DFT results

tetragonal La₂Au₄InGe₃ in P4̄m2 was studied in r2SCAN, where its incompressibility equals 95 GPa.

α-barium dichromate was studied in r2SCAN, where its incompressibility equals 29 GPa.

Within r2SCAN+rVV10, monoclinic BaLa₅Sb₆ in C2/m is found to have an incompressibility of 52 GPa.

Within r2SCAN, hexagonal ScV₂B₆ in P6/mmm is found to have an incompressibility of 220 GPa.

La2Ga2Al in C2/m was studied in r2SCAN, where its incompressibility equals 57 GPa.

Within r2SCAN+U, orthorhombic Fe₄O₅ in Cmcm is found to have an incompressibility of 189 GPa. Measurements on Fe4O5 (Cmcm) find a bulk modulus of 188 GPa (high-pressure Fe4O5, powder, 300 K, synchrotron XRD in diamond-anvil cell).

Within r2SCAN+U, monoclinic CoSeO₃·2H₂O in P2₁/c is found to have an incompressibility of 52 GPa.

Within r2SCAN+U, ilmenite cobalt titanate is found to have an incompressibility of 194 GPa.